Simulation summary

trigonal ZrGe2O6 (No. 162) / r2SCAN+rVV10 / volume 10.4 Å3/atom
monoclinic YNbO4 / rev-vdW-DF2 / E_f -3.37 eV per atom
Sr-åkermanite (Sr2MgSi2O7) (P-421m) / HSE06 / calculated band gap 6.38 eV [expt.: optical gap 7.29 eV (powder, 10 K, host exciton peak in synchrotron VUV excitation spectrum)]
hexagonal Li2O2, temperature: 300 / Boltzmann equation in the hybrid HSE06 / average lattice thermal conductivity at room temperature from the Boltzmann transport equation (HSE06) 4.97 W m-1 K-1 / phonon thermal conductivity κph in the direction where it is lowest, from the Boltzmann equation with HSE06 at room temperature 4.41 W m-1 K-1 / ratio of largest to smallest principal lattice thermal conductivity at room temperature from the phonon Boltzmann equation at the HSE06 level 1.19 / mean relative phonon linewidth at room temperature (BTE, HSE06) 5.28 % / HSE06 BTE fraction of phonon thermal conductivity arising from intermode tunneling at room temperature 12.56 %